| compound | space group | functional | result | observed |
|---|---|---|---|---|
| BaCuScS₃ | Cmcm | HSE06 hybrid DFT | calculated direct band gap 1.99 eV | band gap = 2.06 eV (powder, diffuse reflection spectroscopy) |
| double perovskite La₂MgGeO₆ | - | HSE06 hybrid DFT | calculated direct band gap 6.08 eV | - |
| CaLaGa3O7 | Cmm2 | HSE06 hybrid DFT | calculated direct band gap 5.03 eV; calculated band gap with SOC 5.03 eV; mass per unit volume 4.96 g/cm^3; formation energy ΔEcp relative to the most competing phases 6 meV/atom | - |
| MgZn3S4 | P-43m | HSE06 hybrid DFT | calculated direct band gap 3.57 eV | Zn0.75Mg0.25S (alloy, P63mc): band gap = 3.95 eV (film, 300 K, optical transmission) |
| TiP₂S₆ | Fdd2 | HSE06 hybrid DFT | calculated direct band gap 2.42 eV | - |
| K₂B₂S₇ | C2/c | HSE06 hybrid DFT | calculated direct band gap 3.85 eV | - |
| trilithium niobate | I-43m | HSE06 hybrid DFT | calculated direct band gap 5.51 eV | - |
| KGeON | Pca2₁ | HSE06 hybrid DFT | calculated direct band gap 4.44 eV | - |
| yttrium thiophosphate | I4₁/acd | HSE06 hybrid DFT | calculated direct band gap 3.26 eV; calculated band gap with SOC 3.23 eV | - |
| BeGa₂S₄ | I-42m | HSE06 hybrid DFT | calculated direct band gap 3.43 eV | - |
| Ba3SrTa2O9 | P63/m | HSE06 hybrid DFT | calculated direct band gap 5.75 eV | - |
| monoclinic silver orthovanadate | - | HSE06 hybrid DFT | calculated direct band gap 2.42 eV | - |
| Cs₂CoSiO₄ | Cmc2₁ | r2SCAN+U | calculated direct band gap 3.59 eV; calculated band gap with SOC 3.58 eV | - |
| MgIn₂GeN₄ | I-42m | HSE06+D3 | calculated direct band gap 2.12 eV; calculated band gap with SOC 2.11 eV; mass per unit volume 6.03 g/cm^3; formation energy ΔEcp relative to the most competing phases 45 meV/atom | - |
| delafossite CuAlO2 | R-3m | HSE06 hybrid DFT | calculated direct band gap 3.97 eV | - |
| InOF | Pmn21 | HSE06 hybrid DFT | calculated direct band gap 2.95 eV; mass per unit volume 6.05 g/cm^3; formation energy ΔEcp relative to the most competing phases 57 meV/atom | InOF (Fddd): density = 6.6 g/cm³ |
| CaPb₂TeO₆ | R-3 | HSE06 hybrid DFT | calculated direct band gap 4.29 eV | - |
| ferrous oxide | C2/m | HSE06 hybrid DFT | calculated direct band gap 2.29 eV; mass per unit volume 5.85 g/cm^3; formation energy ΔEcp relative to the most competing phases -11 meV/atom | FeO (cubic, Fm-3m): density = 5700 kg/m³ (298 K) |
| Na2BaSi4 | Ima2 | HSE06 hybrid DFT | calculated direct band gap 1.69 eV | - |
| ordered Ga₀.₅Al₀.₅O | Ima2 | HSE06 hybrid DFT | calculated direct band gap 2.35 eV | - |
| AgInSnS₄ | Imma | HSE06 hybrid DFT | calculated direct band gap 1.58 eV | - |
| CuAsSe | Pnma | HSE06 hybrid DFT | calculated direct band gap 0.23 eV; calculated band gap with SOC 0.09 eV | - |
| KSi₃As₃ | Pbam | HSE06 hybrid DFT | calculated direct band gap 2.08 eV; calculated band gap with SOC 2.04 eV | - |
| BaSb₂O(BO₃)₂ | P6₃/m | HSE06 hybrid DFT | calculated direct band gap 3.82 eV; calculated band gap with SOC 3.78 eV | - |
| MgTiN₂ | P6₃/mmc | HSE06 hybrid DFT | calculated direct band gap 2.04 eV | - |
| NaSb | P21/c | r2SCAN+rVV10 | calculated direct band gap 0.88 eV | band gap = 0.82 eV |
| BaMo₂TeO₉ | P2₁ | HSE06 hybrid DFT | calculated direct band gap 4.11 eV; calculated band gap with SOC 4.01 eV | - |
| LiInSnO₄ | P4₁22 | HSE06 hybrid DFT | calculated direct band gap 3.40 eV; calculated band gap with SOC 3.25 eV | - |
| NaGe₂N₃ | Cmc2₁ | HSE06 hybrid DFT | calculated direct band gap 4.19 eV; calculated band gap with SOC 4.07 eV | - |
| Sr₂Fe₂O₅ | Fmmm | HSE06 hybrid DFT | calculated direct band gap 3.32 eV; mass per unit volume 4.97 g/cm^3; formation energy ΔEcp relative to the most competing phases 26 meV/atom | Sr2Fe2O5 (Ima2): band gap = 2.0 eV (film, optical transmission edge) |
| κ-gallia | Pna2₁ | HSE06 hybrid DFT | calculated direct band gap 4.28 eV; calculated band gap with SOC 4.28 eV | smallest direct gap = 5.0 eV (ε (κ)), band gap = 4.9 eV (κ) |
| dibarium germanate | Pna2₁ | HSE06 hybrid DFT | calculated direct band gap 5.99 eV | - |